DFT results

Y3Sc4N7 in C2/m, -3.6% biaxial strain in the (001) plane by PET-OMat-S+D3(BJ) (machine-learned potential) => energy difference ΔE with respect to the unstrained lattice 45.74 meV atom⁻¹, avg. in-plane stress (+ = tension) -17.28 GPa
Sr2CoMoO6 in Fm-3m by LDA+U => near-Fermi-level density of states (DOS, window half-width ≈ 0.2 eV) 0.395 states/eV per atom, DOS spin polarization near E$_{F}$ -100 %, maximum local spin moment 2.709 μ_B
GeSb$_{2}$S$_{4}$, ultrathin sheet by HSEsol => theoretical lowest direct bandgap 0.651 eV
palladium platinum nickel silicide (Pd$_{3}$PtNiSi$_{5}$) in P4mm, No. 99 by DFT (PBE) => ΔE$_{f}$ -0.25 eV atom⁻¹
Zr$_{2}$N$_{2}$O in I4/mmm, No. 139 by DFT (PBEsol) => ΔE$_{f}$ -2.23 eV atom⁻¹
HfSiO$_{4}$ in P312, No. 149 by DFT (PBEsol) => D$_{calc}$ 3.264 g/cm³, average nearest-neighbor distance ⟨d$_{NN}$⟩ 1.698 Å, a 5.811 Å, c lattice constant 9.415 Å, mean Hf-site bond distance (CN = 4) 1.926 Å; vs experiment: HfSiO4 (zircon type (hafnon), I41/amd): density = 6.97 g/cm³ (synthetic)
Hf$_{2}$Si$_{3}$C$_{5}$ in R3m, No. 160, (0001) biaxial strain, ε = +2% by DFT (PBE) => orientationally averaged effective hole mass (harmonic average) 0.565 m_e, energy difference ΔE with respect to the unstrained lattice 10.39 meV atom⁻¹, avg. in-plane stress (+ = tension) 6.364 GPa
Sc2GeSi in Amm2, +1% biaxial strain in the (001) plane, other dimensions held by DFT (PBEsol) => average nearest-neighbor distance ⟨d$_{NN}$⟩ 2.633 Å, d$_{min}$(Sc–first shell) 2.734 Å, longest Sc–neighbour distance in the first coordination sphere 2.991 Å
Ag6STeCl2 in C2 by DFT (PBE) => a 7.126 Å, cell parameter along the b axis 7.009 Å, c lattice constant 9.868 Å, D$_{calc}$ 5.915 g/cm³, average nearest-neighbor distance ⟨d$_{NN}$⟩ 2.577 Å, cell angle beta (conventional cell) 90.05 °
Hf$_{2}$CSi in Pmmn, No. 59 by MACE-MPA-0 (machine-learned potential) => ΔE$_{f}$ -0.66 eV atom⁻¹
monoclinic Cd3SSeTe in #9 by DFT (PBE) => orientationally averaged effective hole mass (harmonic average) 0.165 m_e, energy per atom referenced to the Cm-ordered phase with 71% unlike pairs -0.648 meV atom⁻¹
GeSiO4 in I-4, +1.5% biaxial strain in the (110) plane by r2SCAN meta-GGA => theoretical band gap 5.02 eV
Co$_{2}$Pt$_{2}$SiGe in Pm, No. 6 by PET-OMat-S (machine-learned potential) => lowest q = 0 optical phonon frequency ν$_{opt}$ (minus sign if imaginary) 62.60 cm^-1
Co2Pt3Si10 in I4/mmm, -1.2% biaxial strain in the (001) plane by r2SCAN meta-GGA => a 3.814 Å, c lattice constant 29.51 Å, D$_{calc}$ 7.613 g/cm³, average nearest-neighbor distance ⟨d$_{NN}$⟩ 2.366 Å, d$_{min}$(Si–first shell) 2.303 Å, longest Si–neighbour distance in the first coordination sphere 2.697 Å
TaNb$_{2}$CN$_{2}$ in Imm2, No. 44, (001) plane strained biaxially by +3%, remaining dimensions unchanged by r2SCAN meta-GGA => average nearest-neighbor distance ⟨d$_{NN}$⟩ 2.214 Å, d$_{min}$(C–first shell) 2.154 Å, longest C–neighbour distance in the first coordination sphere 2.261 Å
Mn2ZnTe3 in P-3m1 by DFT (PBE) => net magnetization 1.38 μB per atom
TiNb3Al2C2 in P3m1, -1.2% biaxial strain in the (0001) plane by DFT (PBE) => near-Fermi-level density of states (DOS, window half-width ≈ 0.2 eV) 0.353 states/eV per atom
tin carbide (SnC) in P6$_{3}$mc, No. 186 by DFT (PBE) => orientationally averaged effective hole mass (harmonic average) 0.191 m_e
InAl5P6 in P3m1 by DFT (PBEsol) => static dielectric constant κ 11.0
ordered Ti$_{0.5}$Zr$_{0.5}$C in P4/mmm, No. 123, keeping the HfZrC$_{2}$ lattice by DFT (PBEsol) => near-Fermi-level density of states (DOS, window half-width ≈ 0.2 eV) 0.163 states/eV per atom, average electron speed at the Fermi level 4.765 10⁵ m/s
Ca2Cu3O5 in Immm by DFT (PBE) => theoretical band gap 0.00 eV
CeYCo4Si4 in C2/m by DFT-LDA (remark: doubtful) => near-Fermi-level density of states (DOS, window half-width ≈ 0.2 eV) 0.862 states/eV per atom
wurtzite MgSe by DFT (PBE) (remark: without LO-TO splitting) => highest optical phonon frequency at Γ 283 cm^-1
titanium cobalt telluride (TiCoTe$_{4}$) in P2/m, No. 10 by DFT (PBEsol) => D$_{calc}$ 7.120 g/cm³, average nearest-neighbor distance ⟨d$_{NN}$⟩ 2.597 Å, a 6.198 Å, cell parameter along the b axis 3.701 Å, c lattice constant 6.277 Å, cell angle beta (conventional cell) 91.36 °
Mn in Fmmm, No. 69, external pressure of 20 GPa by DFT (PBE) => atomic volume 10.3 Å3/atom; vs experiment: Mn (I-43m) at ambient pressure: volume = 12.21 Å³/atom (298 K, diffraction)
titanium niobium chromium nitride (Ti$_{3}$Nb$_{2}$Cr$_{3}$N$_{8}$) in Pm, No. 6 by DFT (PBE) => net magnetization 0.39 μB per atom
Al4P2AsSb in Pmm2 by SevenNet-l3i5 (machine-learned potential) => atomic volume 23.6 Å3/atom
ZrTiI8 in P2 by PBE+D3(BJ) => atomic volume 38.1 Å3/atom
tungsten rhenium tin selenide (WReSnSe$_{6}$) in Cm, No. 8, (001) biaxial strain, ε = -2% by PBE+D3(BJ) => longest W–neighbour distance in the first coordination sphere 2.629 Å, relative change in the (001) interplanar spacing 0.960 %
NbZrV2Si4 in Pmm2 by TPSS (remark: doubtful: it includes the strain energy of another functional's geometry) => ΔE$_{f}$ -0.38 eV atom⁻¹
indium silver titanium oxide (InAgTi$_{2}$O$_{6}$) in I$\bar{4}$2m, No. 121 by DFT (PBEsol) (remark: doubtful: it includes the strain energy of another functional's geometry) => ΔE$_{f}$ -2.12 eV atom⁻¹
Ga2InAlS6 in R3, +1.5% uniaxial strain along [11-20] by DFT-LDA => theoretical band gap 0.90 eV